DFT results

Calculations on MoIr (Pnma) with r²SCAN yield a volume of 14.8 Å^3/atom. In experiments on MoIr (Pmma), the volume is 14.64 Å³/atom (diffraction). Calculations on PdO₂F₅ (P1, No. 1) with rev-vdW-DF2 yield a volume of 12.6 Å^3/atom. Calculations on ordered Sn₀.₅Ge₀.₅Se₀.₅Te₀.₅ (R-3m, No. 166) (R-3m configuration, 25% heteroatomic pairs) with PBEsol yield a volume of 26.0 Å^3/atom. With r²SCAN, we obtain for Ti₆CO₂ (P-31m, No. 162) a volume of 12.4 Å^3/atom. Calculations on Ni₂PtAl₃ (Cmmm, No. 65) with HSE06 yield a volume of 12.7 Å^3/atom. Calculations on SNF (P-42₁c, No. 114) (external pressure of 3 GPa) with r²SCAN+D3(BJ) yield a volume of 12.6 Å^3/atom. Calculations on C₉H₈BrNO₂ (P-1, No. 2) (external pressure of 6 GPa) with r²SCAN+D4 yield a volume of 8.2 Å^3/atom. In experiments on C9H8BrNO2 (P-1) at ambient pressure, the volume is 11.08 Å³/atom (296 K, diffraction). With PBEsol, we obtain for BeZnTe₂ (Pm, No. 6) (Pm configuration, 58% heteroatomic pairs) a volume of 24.8 Å^3/atom.